Calculated properties

[DFT (PBE)] W2Ir3Co3 (Amm2, orthorhombic): density of states within about 0.2 eV of the Fermi level = 0.651 states/eV per atom, spin polarisation near the Fermi level = 0.97 %, largest spin moment on one atom = 0.596 μB
[HSE06@PBE] M'-YTaO4, biaxial ε∥ = +0.8%, (001) plane: calculated band gap = 5.96 eV [observed: YTaO4 (P2/c): optical gap = 5.1 eV (at an unstated temperature, from absorption and luminescence, on a powder)]